Relaxed structures from a DFT study of F on Se's site in Sb2Se3 (Pnma)

They can include metastable forms and reference structures, such as a clean host or a free molecule. Learned potentials proposed many of the starting structures, and made any amorphous part.

A periodic cell (FSb24Se35, charge +1), relaxed in r2SCAN+rVV10 with forces of up to 0.20 eV/Å left:
60
Lattice="0 0 -11.609 0 -11.9659 0 -12.0115 0 0" pbc="T T T"
Sb -4.252 -8.967 -11.151
Sb -4.247 -4.975 -11.161
Sb -4.25 -0.983 -11.155
Se -10.513 -9.004 -10.982
Se -10.487 -1.038 -10.98
Se -10.423 -5.012 -10.87
Se -6.628 -8.969 -10.089
Se -6.607 -4.993 -10.089
Se -6.626 -1.011 -10.092
Sb -11.721 -11.006 -9.663
Sb -11.704 -6.998 -9.622
Sb -11.699 -3.027 -9.631
Se -3.421 -6.98 -9.355
Se -3.422 -2.984 -9.355
Se -3.457 -10.964 -9.339
Se -9.502 -10.982 -8.124
Se -9.535 -7.077 -7.998
Se -9.532 -2.939 -8.001
Sb -5.63 -10.944 -7.766
Sb -5.589 -6.949 -7.785
Sb -5.589 -2.97 -7.782
Se -0.683 -8.979 -7.304
Se -0.634 -4.987 -7.265
Se -0.669 -0.981 -7.282
Sb -10.28 -9.02 -6.356
Se -4.461 -8.954 -6.395
Se -4.444 -4.957 -6.397
Se -4.452 -0.962 -6.403
Sb -10.257 -1.01 -6.343
Sb -10.318 -5.006 -6.11
Sb -1.823 -10.942 -5.458
Sb -1.749 -2.959 -5.353
Sb -1.76 -6.97 -5.339
Se -7.557 -11.007 -5.167
Se -7.547 -7.031 -5.185
Se -7.536 -3.018 -5.187
F -11.933 -10.938 -4.778
Se -11.37 -6.974 -4.296
Se -11.358 -3.003 -4.309
Sb -6.374 -9.011 -3.822
Sb -6.399 -5.024 -3.818
Sb -6.365 -1.025 -3.827
Se -2.424 -9.017 -3.569
Se -2.414 -0.926 -3.576
Se -2.498 -4.976 -3.525
Se -8.539 -8.99 -2.232
Se -8.557 -4.996 -2.236
Se -8.527 -1.01 -2.238
Sb -0.272 -4.972 -2.109
Sb -0.275 -8.999 -1.916
Sb -0.278 -0.933 -1.918
Se -5.347 -10.971 -1.484
Se -5.353 -6.978 -1.491
Se -5.344 -2.999 -1.492
Se -1.444 -7.003 -0.669
Se -1.458 -2.914 -0.687
Se -1.544 -10.944 -0.585
Sb -7.722 -10.992 -0.429
Sb -7.73 -7.013 -0.44
Sb -7.723 -2.997 -0.443

A periodic cell (FSb24Se35, charge -1), relaxed in r2SCAN+rVV10 with forces of up to 0.19 eV/Å left:
60
Lattice="0 0 -11.609 0 -11.9659 0 -12.0115 0 0" pbc="T T T"
Sb -4.253 -8.918 -11.152
Sb -4.229 -4.919 -11.183
Sb -4.27 -0.946 -11.168
Se -10.469 -9.034 -10.984
Se -10.414 -4.991 -11.02
Se -10.439 -1.051 -10.984
Se -6.646 -8.955 -10.123
Se -6.638 -4.966 -10.147
Se -6.651 -0.978 -10.116
Sb -11.708 -3.05 -9.766
Sb -11.704 -11.015 -9.682
Sb -11.579 -7.021 -9.556
Se -3.48 -10.939 -9.353
Se -3.491 -6.945 -9.353
Se -3.473 -2.963 -9.357
Se -9.571 -11.036 -8.067
Se -9.506 -3.087 -8.086
Se -9.479 -7.12 -7.982
Sb -5.646 -10.92 -7.767
Sb -5.684 -6.926 -7.798
Sb -5.647 -2.923 -7.779
Se -0.78 -8.915 -7.552
Se -0.661 -1.053 -7.366
Se -0.633 -5.025 -7.296
Se -4.504 -8.902 -6.429
Se -4.481 -4.936 -6.442
Sb -10.261 -1.178 -6.407
Se -4.443 -0.942 -6.433
Sb -10.268 -5.191 -6.251
Sb -10.713 -9.427 -6.091
Sb -1.469 -10.866 -5.554
Sb -1.809 -6.924 -5.321
Sb -1.7 -2.938 -5.332
Se -7.572 -10.985 -5.195
Se -7.56 -6.991 -5.178
Se -7.54 -2.994 -5.186
Se -11.406 -7.08 -4.373
Se -11.335 -3.032 -4.334
Sb -6.37 -8.994 -3.85
Sb -6.362 -5.004 -3.832
Sb -6.365 -0.996 -3.847
Se -2.317 -0.853 -3.651
Se -2.439 -9.055 -3.627
Se -2.521 -4.98 -3.534
F -11.466 -11.084 -3.035
Se -8.548 -8.968 -2.28
Se -8.531 -4.973 -2.265
Se -8.531 -0.992 -2.277
Sb -0.321 -9.015 -1.972
Sb -0.192 -0.881 -2.047
Sb -0.36 -5.012 -1.911
Se -5.358 -10.95 -1.506
Se -5.347 -6.963 -1.525
Se -5.337 -2.967 -1.512
Se -1.537 -10.972 -0.622
Se -1.553 -7.008 -0.612
Se -1.535 -3.037 -0.624
Sb -7.756 -10.964 -0.491
Sb -7.723 -6.981 -0.461
Sb -7.728 -3 -0.45

A periodic cell (FSb24Se35, atomic moments summing to 0.5 μB), relaxed in r2SCAN+rVV10 with forces of up to 0.13 eV/Å left:
60
Lattice="0 0 -11.609 0 -11.9659 0 -12.0115 0 0" pbc="T T T"
Sb -4.254 -4.937 -11.178
Sb -4.27 -0.955 -11.161
Sb -4.273 -8.929 -11.149
Se -10.528 -9.031 -10.993
Se -10.476 -1.076 -10.979
Se -10.445 -5.052 -10.935
Se -6.655 -8.956 -10.11
Se -6.651 -4.966 -10.134
Se -6.648 -0.982 -10.112
Sb -11.742 -11.038 -9.672
Sb -11.75 -7.034 -9.661
Sb -11.738 -3.059 -9.706
Se -3.473 -10.942 -9.353
Se -3.48 -6.95 -9.352
Se -3.471 -2.97 -9.357
Se -9.51 -11.02 -8.175
Se -9.559 -7.103 -8.055
Se -9.53 -3.018 -8.069
Sb -5.634 -10.922 -7.756
Sb -5.654 -6.94 -7.777
Sb -5.636 -2.924 -7.78
Se -0.761 -9.014 -7.449
Se -0.699 -1.032 -7.374
Se -0.664 -5.024 -7.295
Sb -10.387 -9.079 -6.416
Se -4.474 -8.911 -6.416
Se -4.484 -4.936 -6.42
Sb -10.281 -1.086 -6.422
Se -4.441 -0.942 -6.42
Sb -10.333 -5.067 -6.165
Sb -1.775 -6.995 -5.357
Sb -1.734 -2.977 -5.377
Sb -1.172 -10.955 -5.264
Se -7.567 -10.988 -5.207
Se -7.575 -7.005 -5.194
Se -7.566 -2.994 -5.189
Se -11.376 -7.035 -4.383
Se -11.344 -3.033 -4.379
Sb -6.385 -8.994 -3.855
Sb -6.369 -1 -3.857
Sb -6.406 -5.003 -3.832
Se -2.387 -9.12 -3.64
Se -2.506 -5.012 -3.562
Se -2.33 -0.901 -3.633
F -11.51 -11.093 -3.054
Se -8.561 -8.972 -2.277
Se -8.565 -4.976 -2.253
Se -8.536 -0.987 -2.275
Sb -0.367 -5 -1.961
Sb -0.198 -0.923 -1.964
Sb -0.256 -9.034 -1.929
Se -5.365 -10.951 -1.502
Se -5.361 -6.96 -1.517
Se -5.349 -2.977 -1.514
Se -1.525 -10.982 -0.608
Se -1.552 -7.01 -0.642
Se -1.549 -3.033 -0.631
Sb -7.757 -10.964 -0.487
Sb -7.739 -6.982 -0.458
Sb -7.728 -2.982 -0.453

A periodic cell (FSb24Se35, charge +1), relaxed in r2SCAN+rVV10 with forces of up to 0.17 eV/Å left:
60
Lattice="0 0 -11.609 0 -11.9659 0 -12.0115 0 0" pbc="T T T"
Sb -4.26 -8.971 -11.179
Sb -4.257 -4.976 -11.175
Sb -4.264 -0.98 -11.18
Se -10.416 -9.04 -10.865
Se -10.485 -5.006 -10.944
Se -10.443 -0.991 -10.897
Se -6.629 -8.976 -10.119
Se -6.626 -4.99 -10.091
Se -6.633 -1.008 -10.117
Sb -11.682 -10.993 -9.578
Sb -11.685 -7.042 -9.601
Sb -11.701 -2.98 -9.613
Se -3.45 -10.966 -9.371
Se -3.431 -6.982 -9.369
Se -3.428 -2.984 -9.37
F -10.191 -10.999 -8.161
Se -9.495 -7.001 -8.055
Se -9.505 -2.97 -8.071
Sb -5.608 -10.943 -7.785
Sb -5.591 -6.951 -7.805
Sb -5.588 -2.97 -7.802
Se -0.688 -8.983 -7.32
Se -0.618 -4.975 -7.282
Se -0.703 -0.973 -7.319
Se -4.452 -8.957 -6.411
Se -4.436 -4.961 -6.415
Se -4.454 -0.96 -6.41
Sb -10.181 -4.985 -6.347
Sb -10.38 -8.89 -6.172
Sb -10.388 -1.078 -6.201
Sb -1.737 -6.924 -5.399
Sb -1.735 -2.983 -5.381
Sb -1.8 -10.95 -5.311
Se -7.604 -11.018 -5.237
Se -7.546 -7.027 -5.208
Se -7.545 -3.03 -5.207
Se -11.271 -7.051 -4.435
Se -11.268 -2.895 -4.432
Se -11.417 -10.954 -4.258
Sb -6.408 -9.041 -3.87
Sb -6.406 -1.012 -3.863
Sb -6.392 -5.023 -3.823
Se -2.31 -4.969 -3.565
Se -2.487 -8.924 -3.531
Se -2.486 -1.015 -3.522
Se -8.555 -8.989 -2.251
Se -8.548 -4.994 -2.25
Se -8.556 -1.008 -2.248
Sb -0.317 -8.969 -1.999
Sb -0.3 -0.946 -1.98
Sb -0.193 -4.959 -1.781
Se -5.356 -10.974 -1.506
Se -5.357 -6.985 -1.514
Se -5.354 -3.001 -1.515
Se -1.5 -10.929 -0.635
Se -1.49 -6.917 -0.612
Se -1.489 -2.979 -0.609
Sb -7.739 -10.987 -0.456
Sb -7.729 -7.004 -0.453
Sb -7.725 -3.002 -0.446

A periodic cell (FSb24Se35, charge -1), relaxed in r2SCAN+rVV10 with forces of up to 0.11 eV/Å left:
60
Lattice="0 0 -11.609 0 -11.9659 0 -12.0115 0 0" pbc="T T T"
Sb -4.245 -8.962 -11.191
Sb -4.301 -4.954 -11.203
Sb -4.247 -0.985 -11.233
Se -10.418 -1.218 -11.071
Se -10.466 -5.039 -10.973
Se -10.349 -8.958 -10.887
Se -6.64 -8.945 -10.158
Se -6.634 -0.977 -10.166
Se -6.657 -4.959 -10.103
Sb -11.668 -7.017 -9.679
Sb -11.69 -3.006 -9.726
Se -3.481 -10.952 -9.39
Se -3.47 -6.949 -9.386
Se -3.467 -2.955 -9.384
Sb -10.928 -10.815 -9.011
F -9.086 -11.552 -8.748
Se -9.539 -7.03 -8.057
Se -9.537 -3.092 -8.01
Sb -5.661 -10.922 -7.834
Sb -5.628 -6.903 -7.8
Sb -5.635 -2.936 -7.834
Se -0.559 -0.916 -7.278
Se -0.828 -8.883 -7.225
Se -0.678 -5.01 -7.232
Sb -10.349 -9.194 -6.53
Se -4.469 -0.922 -6.464
Se -4.494 -8.936 -6.446
Se -4.466 -4.911 -6.443
Sb -10.292 -5.146 -6.239
Sb -10.287 -1.27 -6.125
Sb -1.755 -6.925 -5.398
Sb -1.756 -10.963 -5.281
Sb -1.768 -2.887 -5.276
Se -7.603 -10.975 -5.241
Se -7.572 -6.989 -5.201
Se -7.529 -2.984 -5.2
Se -11.382 -10.941 -4.269
Se -11.303 -2.97 -4.337
Se -11.452 -6.962 -4.234
Sb -6.418 -8.995 -3.895
Sb -6.36 -0.984 -3.874
Sb -6.411 -5.002 -3.778
Se -2.549 -8.974 -3.522
Se -2.512 -4.814 -3.512
Se -2.472 -0.979 -3.467
Se -8.561 -8.958 -2.265
Se -8.595 -4.965 -2.269
Se -8.527 -0.962 -2.281
Sb -0.367 -9.028 -2.053
Sb -0.334 -5.012 -1.991
Sb -0.239 -0.947 -1.766
Se -5.391 -2.972 -1.555
Se -5.365 -10.935 -1.511
Se -5.378 -6.937 -1.525
Se -1.515 -6.942 -0.649
Se -1.516 -2.947 -0.556
Se -1.435 -10.933 -0.498
Sb -7.776 -6.985 -0.465
Sb -7.8 -2.91 -0.455
Sb -7.738 -10.944 -0.44

A periodic cell (FSb24Se35, charge +1), relaxed in r2SCAN+rVV10 with forces of up to 0.17 eV/Å left:
60
Lattice="0 0 -11.609 0 -11.9659 0 -12.0115 0 0" pbc="T T T"
Sb -4.297 -1.015 -11.267
Sb -4.265 -8.956 -11.168
Sb -4.231 -4.935 -11.074
Se -10.463 -8.989 -10.986
Se -10.482 -5.037 -10.971
Se -10.458 -1.044 -10.977
Se -6.709 -5.043 -10.261
Se -6.664 -8.945 -10.154
Se -6.658 -1.004 -10.158
Sb -11.58 -10.999 -9.597
Sb -11.676 -7.017 -9.615
Sb -11.662 -3.016 -9.61
Se -3.493 -10.958 -9.407
Se -3.519 -2.999 -9.366
Se -3.501 -6.969 -9.327
Se -9.435 -10.973 -8.002
Se -9.523 -7.002 -8.019
Se -9.514 -2.998 -8.028
Sb -5.666 -10.937 -7.944
Sb -5.693 -6.973 -7.741
Sb -5.723 -2.953 -7.723
Se -0.636 -8.981 -7.266
Se -0.657 -4.982 -7.276
Se -0.631 -0.987 -7.29
Se -4.531 -0.949 -6.483
Se -4.566 -8.993 -6.447
Se -4.493 -4.938 -6.43
Sb -10.277 -8.977 -6.212
Sb -10.291 -5.005 -6.219
Sb -10.276 -1.023 -6.222
Sb -1.77 -6.954 -5.353
Sb -1.775 -10.948 -5.334
Sb -1.762 -2.984 -5.345
Se -7.52 -6.974 -5.155
Se -7.546 -2.945 -5.219
F -7.149 -11.369 -4.764
Se -11.423 -10.97 -4.269
Se -11.4 -6.982 -4.314
Se -11.388 -2.987 -4.306
Sb -6.383 -4.936 -3.887
Sb -6.34 -0.98 -3.792
Sb -6.352 -8.841 -3.596
Se -2.551 -8.956 -3.541
Se -2.526 -4.97 -3.543
Se -2.539 -0.992 -3.536
Se -8.628 -9.056 -2.331
Se -8.578 -4.957 -2.301
Se -8.544 -0.97 -2.313
Sb -0.382 -8.94 -1.961
Sb -0.359 -4.955 -1.958
Sb -0.366 -0.96 -1.985
Se -5.455 -7.06 -1.713
Se -5.388 -10.961 -1.504
Se -5.374 -2.984 -1.53
Se -1.534 -10.93 -0.598
Se -1.564 -6.931 -0.61
Se -1.537 -2.959 -0.607
Sb -7.789 -10.999 -0.453
Sb -7.829 -6.961 -0.514
Sb -7.775 -3.005 -0.487

A periodic cell (FSb24Se35, charge -1), relaxed in r2SCAN+rVV10:
60
Lattice="0 0 -11.609 0 -11.9659 0 -12.0115 0 0" pbc="T T T"
Sb -4.242 -8.902 -11.166
Sb -4.284 -4.944 -11.136
Sb -4.257 -1.079 -11.127
Se -10.455 -8.992 -10.978
Se -10.497 -5.011 -10.972
Se -10.496 -1.035 -10.981
Se -6.613 -8.936 -10.077
Se -6.693 -4.938 -10.105
Se -6.633 -0.999 -10.061
Sb -11.63 -10.984 -9.63
Sb -11.671 -6.994 -9.613
Sb -11.715 -3.017 -9.614
Se -3.448 -10.961 -9.342
Se -3.488 -6.948 -9.303
Se -3.489 -2.977 -9.268
Se -9.524 -2.972 -8.072
Se -9.48 -10.968 -8.042
Sb -5.65 -10.937 -7.969
Se -9.501 -6.976 -8.048
Sb -5.673 -6.995 -7.738
Sb -5.749 -2.983 -7.693
Se -0.622 -8.958 -7.27
Se -0.623 -4.967 -7.291
Se -0.672 -0.977 -7.311
Se -4.499 -8.992 -6.431
Se -4.478 -4.972 -6.402
Se -4.592 -0.881 -6.391
Sb -10.286 -0.974 -6.271
Sb -10.252 -8.922 -6.23
Sb -10.205 -4.927 -6.232
F -7.79 -0.084 -5.583
Sb -1.737 -6.946 -5.379
Sb -1.744 -2.979 -5.371
Sb -1.747 -10.955 -5.338
Se -7.564 -3.199 -5.26
Se -7.51 -7.202 -5.17
Se -11.376 -10.958 -4.275
Se -11.364 -6.974 -4.325
Se -11.38 -2.992 -4.31
Sb -6.475 -0.47 -4.122
Sb -6.366 -5.107 -4.009
Sb -6.202 -9.285 -3.77
Se -2.507 -8.948 -3.551
Se -2.505 -4.967 -3.558
Se -2.527 -0.984 -3.555
Se -8.44 -9.036 -2.305
Se -8.515 -5.001 -2.288
Se -8.551 -0.868 -2.34
Sb -0.344 -8.928 -1.984
Sb -0.35 -4.939 -1.972
Sb -0.339 -0.947 -1.997
Se -5.302 -2.959 -1.488
Se -5.316 -10.96 -1.398
Se -5.298 -6.936 -1.409
Se -1.528 -10.918 -0.634
Se -1.55 -6.928 -0.622
Sb -7.707 -2.978 -0.572
Se -1.54 -2.943 -0.629
Sb -7.764 -10.976 -0.48
Sb -7.713 -6.961 -0.488

A periodic cell (FSb24Se35, atomic moments summing to 0.5 μB), relaxed in r2SCAN+rVV10 with forces of up to 0.11 eV/Å left:
60
Lattice="0 0 -11.609 0 -11.9659 0 -12.0115 0 0" pbc="T T T"
Sb -4.274 -8.977 -11.233
Sb -4.244 -5.008 -11.181
Sb -4.263 -1.008 -11.246
Se -10.453 -8.992 -10.962
Se -10.466 -5.015 -10.963
Se -10.451 -1.03 -10.959
Se -6.658 -4.94 -10.174
Se -6.636 -8.959 -10.125
Se -6.615 -0.993 -10.122
Sb -11.598 -10.993 -9.597
Sb -11.671 -6.998 -9.629
Sb -11.656 -3.007 -9.607
Se -3.47 -10.971 -9.386
Se -3.47 -6.954 -9.374
Se -3.448 -2.986 -9.376
Se -9.444 -10.967 -8
Se -9.517 -6.978 -8.028
Se -9.495 -2.992 -8.036
Sb -5.643 -10.951 -7.938
Sb -5.626 -6.958 -7.785
Sb -5.617 -2.974 -7.84
Se -0.627 -8.962 -7.262
Se -0.653 -4.967 -7.271
Se -0.635 -0.978 -7.276
Se -4.49 -8.969 -6.477
Se -4.455 -4.956 -6.426
Se -4.552 -0.934 -6.434
Sb -10.266 -8.95 -6.212
Sb -10.281 -4.981 -6.232
Sb -10.257 -0.988 -6.233
Sb -1.749 -2.96 -5.352
F -7.662 -11.939 -5.285
Sb -1.752 -10.948 -5.342
Sb -1.766 -6.947 -5.349
Se -7.513 -7.007 -5.18
Se -7.553 -3.122 -5.199
Se -11.383 -10.958 -4.28
Se -11.387 -6.971 -4.311
Se -11.389 -2.983 -4.285
Sb -6.526 -1.014 -4.009
Sb -6.326 -5.032 -3.855
Sb -6.378 -8.995 -3.843
Se -2.536 -8.952 -3.536
Se -2.507 -4.961 -3.536
Se -2.527 -0.972 -3.537
Se -8.538 -8.988 -2.293
Se -8.515 -4.995 -2.265
Se -8.598 -0.937 -2.308
Sb -0.363 -8.935 -1.981
Sb -0.336 -4.937 -1.977
Sb -0.345 -0.953 -1.994
Se -5.367 -2.93 -1.576
Se -5.352 -10.949 -1.479
Se -5.356 -6.99 -1.512
Se -1.518 -10.92 -0.601
Se -1.531 -6.925 -0.612
Se -1.518 -2.947 -0.617
Sb -7.764 -10.956 -0.488
Sb -7.745 -6.967 -0.453
Sb -7.734 -2.986 -0.504

A periodic cell (FSb24Se35, charge +1), relaxed in r2SCAN+rVV10:
60
Lattice="0 0 -11.609 0 -11.9659 0 -12.0115 0 0" pbc="T T T"
Sb -4.28 -1.017 -11.29
Sb -4.251 -8.987 -11.168
Sb -4.206 -4.951 -11.084
Se -10.451 -8.988 -10.989
Se -10.462 -5.035 -10.979
Se -10.432 -1.042 -10.98
Se -6.685 -5.057 -10.268
Se -6.638 -1.023 -10.173
Se -6.646 -8.961 -10.145
Sb -11.564 -11.002 -9.606
Sb -11.669 -7.01 -9.638
Sb -11.64 -3.01 -9.62
Se -3.481 -10.979 -9.41
Se -3.49 -3.017 -9.378
Se -3.481 -6.982 -9.33
Se -9.425 -10.964 -8.005
Se -9.522 -6.994 -8.022
Se -9.498 -2.993 -8.03
Sb -5.655 -10.958 -7.945
Sb -5.672 -6.993 -7.759
Sb -5.688 -2.979 -7.76
Se -0.632 -8.975 -7.273
Se -0.654 -4.974 -7.279
Se -0.623 -0.981 -7.289
Se -4.561 -9.015 -6.45
Se -4.513 -0.979 -6.493
Se -4.479 -4.955 -6.434
Sb -10.27 -8.963 -6.219
Sb -10.289 -4.994 -6.224
Sb -10.266 -1.007 -6.224
Sb -1.763 -6.943 -5.368
Sb -1.751 -2.969 -5.352
Sb -1.766 -10.935 -5.347
Se -7.51 -6.983 -5.157
Se -7.535 -2.981 -5.23
F -7.223 -11.497 -4.908
Se -11.415 -10.967 -4.274
Se -11.396 -6.975 -4.319
Se -11.381 -2.979 -4.303
Sb -6.357 -4.952 -3.888
Sb -6.351 -1.004 -3.865
Sb -6.353 -8.827 -3.597
Se -2.52 -4.965 -3.551
Se -2.547 -8.951 -3.55
Se -2.532 -0.983 -3.541
Se -8.621 -9.067 -2.329
Se -8.557 -4.978 -2.308
Se -8.524 -0.978 -2.324
Sb -0.381 -8.94 -1.974
Sb -0.356 -4.952 -1.975
Sb -0.358 -0.957 -2.002
Se -5.44 -7.081 -1.718
Se -5.362 -10.973 -1.5
Se -5.35 -2.997 -1.548
Se -1.523 -10.93 -0.602
Se -1.55 -6.931 -0.612
Se -1.521 -2.957 -0.613
Sb -7.769 -11.018 -0.466
Sb -7.816 -6.966 -0.514
Sb -7.747 -3.01 -0.502

A periodic cell (FSb24Se35, charge +1), relaxed in r2SCAN+rVV10:
60
Lattice="0 0 -11.609 0 -11.9659 0 -12.0115 0 0" pbc="T T T"
Sb -4.284 -1.015 -11.302
Sb -4.245 -8.997 -11.181
Sb -4.202 -4.946 -11.105
Se -10.448 -8.988 -10.984
Se -10.461 -5.034 -10.977
Se -10.435 -1.038 -10.975
Se -6.675 -5.054 -10.276
Se -6.64 -8.958 -10.15
Se -6.635 -1.026 -10.167
Sb -11.564 -10.999 -9.597
Sb -11.661 -7.01 -9.629
Sb -11.639 -3.009 -9.613
Se -3.478 -10.981 -9.414
Se -3.489 -3.017 -9.389
Se -3.473 -6.979 -9.346
Se -9.42 -10.962 -8.001
Sb -5.659 -10.954 -7.96
Se -9.511 -6.993 -8.021
Se -9.492 -2.992 -8.032
Sb -5.652 -6.995 -7.776
Sb -5.68 -2.98 -7.773
Se -0.626 -8.973 -7.269
Se -0.655 -4.973 -7.276
Se -0.617 -0.979 -7.291
Se -4.558 -9.017 -6.456
Se -4.52 -0.978 -6.498
Se -4.472 -4.956 -6.44
Sb -10.268 -8.961 -6.212
Sb -10.286 -4.992 -6.23
Sb -10.26 -1.003 -6.229
Sb -1.764 -6.941 -5.362
Sb -1.75 -2.963 -5.35
Sb -1.765 -10.935 -5.344
Se -7.51 -6.98 -5.16
Se -7.55 -2.999 -5.238
F -7.333 -11.567 -4.984
Se -11.409 -10.966 -4.277
Se -11.395 -6.973 -4.318
Se -11.381 -2.979 -4.3
Sb -6.352 -4.955 -3.902
Sb -6.401 -1 -3.905
Sb -6.355 -8.82 -3.598
Se -2.518 -4.96 -3.551
Se -2.546 -8.952 -3.548
Se -2.538 -0.979 -3.54
Se -8.618 -9.066 -2.326
Se -8.552 -4.974 -2.308
Se -8.547 -0.977 -2.322
Sb -0.378 -8.935 -1.971
Sb -0.35 -4.949 -1.977
Sb -0.359 -0.956 -2.004
Se -5.442 -7.082 -1.722
Se -5.357 -2.984 -1.558
Se -5.365 -10.97 -1.505
Se -1.521 -10.926 -0.601
Se -1.546 -6.928 -0.613
Se -1.519 -2.956 -0.613
Sb -7.769 -11.016 -0.462
Sb -7.817 -6.956 -0.507
Sb -7.755 -3.006 -0.509

A periodic cell (FSb24Se35, atomic moments summing to 0.5 μB), relaxed in r2SCAN+rVV10:
60
Lattice="0 0 -11.609 0 -11.9659 0 -12.0115 0 0" pbc="T T T"
Sb -4.266 -8.955 -11.225
Sb -4.247 -4.989 -11.188
Sb -4.258 -0.989 -11.241
Se -10.452 -8.981 -10.955
Se -10.467 -5.001 -10.96
Se -10.446 -1.019 -10.954
Se -6.653 -4.935 -10.161
Se -6.626 -8.941 -10.12
Se -6.616 -0.967 -10.126
Sb -11.596 -10.979 -9.591
Sb -11.671 -6.989 -9.624
Sb -11.665 -2.995 -9.615
Se -3.469 -10.951 -9.381
Se -3.467 -6.941 -9.366
Se -3.446 -2.968 -9.375
Se -9.446 -10.956 -7.993
Se -9.522 -6.969 -8.023
Se -9.508 -2.975 -8.031
Sb -5.638 -10.935 -7.932
Sb -5.626 -6.943 -7.793
Sb -5.616 -2.959 -7.844
Se -0.629 -8.949 -7.259
Se -0.661 -4.961 -7.27
Se -0.631 -0.969 -7.266
Se -4.5 -8.952 -6.467
Se -4.464 -4.935 -6.421
Se -4.543 -0.922 -6.432
Sb -10.268 -8.943 -6.207
Sb -10.29 -4.966 -6.229
Sb -10.262 -0.987 -6.221
Sb -1.755 -2.949 -5.35
Sb -1.754 -10.937 -5.332
Sb -1.768 -6.936 -5.349
F -7.561 -11.828 -5.208
Se -7.532 -6.976 -5.184
Se -7.56 -3.087 -5.204
Se -11.386 -10.946 -4.267
Se -11.393 -6.956 -4.305
Se -11.391 -2.971 -4.289
Sb -6.477 -1.016 -3.995
Sb -6.393 -8.96 -3.858
Sb -6.34 -5.01 -3.859
Se -2.535 -8.943 -3.532
Se -2.509 -4.949 -3.535
Se -2.516 -0.964 -3.53
Se -8.547 -8.963 -2.293
Se -8.528 -4.965 -2.263
Se -8.572 -0.931 -2.31
Sb -0.362 -8.923 -1.981
Sb -0.341 -4.929 -1.971
Sb -0.336 -0.939 -1.979
Se -5.345 -10.93 -1.49
Se -5.355 -6.967 -1.507
Se -5.353 -2.93 -1.55
Se -1.512 -10.911 -0.595
Se -1.535 -6.915 -0.61
Se -1.519 -2.933 -0.611
Sb -7.754 -10.944 -0.501
Sb -7.747 -6.948 -0.462
Sb -7.73 -2.968 -0.492

A periodic cell (FSb24Se35, atomic moments summing to 0.5 μB), relaxed in r2SCAN+rVV10 with forces of up to 0.12 eV/Å left:
60
Lattice="0 0 -11.609 0 -11.9659 0 -12.0115 0 0" pbc="T T T"
Sb -4.285 -8.984 -11.242
Sb -4.258 -4.974 -11.188
Sb -4.277 -1.015 -11.232
Se -10.474 -9.023 -10.942
Se -10.489 -5.048 -10.939
Se -10.465 -1.062 -10.934
Se -6.638 -9.021 -10.117
Se -6.657 -5.049 -10.149
Se -6.639 -1.039 -10.13
Sb -11.613 -11.022 -9.574
Sb -11.691 -7.037 -9.591
Sb -11.688 -3.04 -9.6
Se -3.466 -11.012 -9.379
Se -3.471 -7.014 -9.381
Se -3.464 -3.024 -9.369
Se -9.455 -11.001 -7.98
Se -9.536 -7.019 -8.013
Se -9.529 -3.019 -8.009
Sb -5.622 -10.991 -7.912
Sb -5.625 -6.994 -7.835
Sb -5.626 -3.011 -7.794
Se -0.656 -8.996 -7.25
Se -0.683 -5.006 -7.256
Se -0.633 -1.01 -7.242
Se -4.532 -9.031 -6.432
Se -4.471 -5.008 -6.425
Se -4.515 -1.017 -6.429
Sb -10.291 -9.014 -6.206
Sb -10.312 -5.026 -6.213
Sb -10.267 -1.05 -6.196
Sb -1.774 -10.959 -5.306
Sb -1.777 -6.977 -5.325
Sb -1.783 -2.986 -5.324
Se -7.582 -6.985 -5.197
Se -7.562 -3.105 -5.185
F -7.506 -10.274 -5.084
Se -11.406 -6.996 -4.279
Se -11.404 -3.013 -4.289
Se -11.407 -10.989 -4.249
Sb -6.484 -9.009 -3.924
Sb -6.451 -1.101 -3.914
Sb -6.371 -5.057 -3.843
Se -2.536 -8.985 -3.508
Se -2.517 -4.991 -3.516
Se -2.529 -1.005 -3.505
Se -8.598 -9.048 -2.284
Se -8.576 -1.041 -2.283
Se -8.546 -5.041 -2.244
Sb -0.348 -8.966 -1.96
Sb -0.342 -0.98 -1.967
Sb -0.344 -4.976 -1.947
Se -5.37 -11.015 -1.5
Se -5.381 -7.043 -1.517
Se -5.375 -3.015 -1.52
Se -1.511 -10.954 -0.582
Se -1.541 -6.963 -0.603
Se -1.521 -2.976 -0.59
Sb -7.768 -11.039 -0.49
Sb -7.765 -7.039 -0.456
Sb -7.754 -3.048 -0.452
